Calculated properties

SiGeO4 (space group P21/c); MACE-MPA-0 (machine-learned potential); volume 8.9 Å³/atom
Al3As2Sb (space group P3m1); PBEsol; formation energy -0.30 eV/atom
W₆Ir₅Pt (space group Pmm2, #25); revTPSS; density of states within about 0.4 eV of the Fermi level 0.571 states/eV per atom
GeSi11 (space group Pmm2), +3% uniaxial strain along [010]; r2SCAN; electron effective mass 0.29 m_e
GaBN₂ (space group R3m, #160); r2SCAN; volume 8.6 Å³/atom
CoCrGe₂ (space group P2₁, #4), -3% uniaxial deformation along [001], cell otherwise fixed; PET-OMat-S (machine-learned potential); energy relative to the unstrained cell 9.262 meV/atom; uniaxial stress, positive in tension -7.936 GPa
Ba₂CaTi₃O₉ (space group Cmmm, #65); MACE-MPA-0+D3(BJ) (machine-learned potential); lowest optical phonon at the zone centre (negative if imaginary) -147.2 cm⁻¹
α-Al₂O₃; HSE06; calculated band gap 7.96 eV [experimental value: band gap 9.0 eV (sapphire, 300 K)]
Sn₂SSe₃ (space group P3̄m1, #164), +1% biaxial strain parallel to (0001), zero out-of-plane strain; HSE06@PBE; calculated smallest direct gap 1.647 eV
Ti₂Ni₂GeSi₃ (space group Pm, #6), [100] axis strained uniaxially by +2%; PBE; calculated band gap 0.00 eV
Ta₂Mo₂Ge₃Si₅ (space group Amm2, #38); PBEsol; density of states within about 0.4 eV of the Fermi level 0.279 states/eV per atom
ZrVSi₂ (space group Pmc2₁, #26), same cell size and shape as ZrTiSi₂; PBE; density of states within about 0.2 eV of the Fermi level 0.726 states/eV per atom
ScAl₃O₆ (space group R3, #146); PBEsol; volume 9.2 Å³/atom
ScSn3Si4 (space group Pm-3m), +1.5% biaxial strain in the (001) plane, other dimensions held; PBEsol; density of states within about 0.2 eV of the Fermi level 0.599 states/eV per atom; energy relative to the unstrained cell 5.335 meV/atom; mean in-plane stress, positive in tension 2.490 GPa
LuScAl₂O₆ (space group P4/mmm, #123); PBE; electron effective mass 0.70 m_e
ScNbCS (space group R3m, #160), -2.4% uniaxial deformation along [0001], cell otherwise fixed; PBEsol; calculated band gap 0.00 eV
rocksalt TiN; PBE; volume 9.6 Å³/atom [experimental value: volume 9.49 Å³/atom (diffraction)]
WMo₃O₁₂ (space group Pm, #6), sheared by +2.25% between the [010] and [100] axes; rev-vdW-DF2; electron effective mass 0.88 m_e
WMo₂ReS₈ (space group P6̄m2, #187); GFN1-xTB (tight binding) (remark: doubtful: it relaxed to a cell whose proportions differ from the given one's by over 8%); density of states within about 0.4 eV of the Fermi level 0.209 states/eV per atom
Pb₇SSe₃Te₃ (space group Cm, #8); LDA; formation energy -0.44 eV/atom
CuGaSi₂O₆ (space group C2/c, #15); PBE (remark: doubtful); hole mass (harmonic mean over directions) 5.511 m_e
β-SnF2 (space group P212121); GLLB-SC; calculated smallest direct gap 5.787 eV
WMoS₂Se₂ (space group P3m1, #156), -1.2% isotropic strain within the (0001) plane; PBE+D3(BJ); calculated smallest direct gap 0.267 eV [experimental value: WMoS2Se2 (alloy, P63/mmc): optical gap 1.74 eV (nanostructure, UV-Vis absorbance)]
Zr₄ZnGeC₂ (space group P6̄m2, #187), [112̄0] axis strained uniaxially by -1.2%; SevenNet-0 (machine-learned potential); volume 17.0 Å³/atom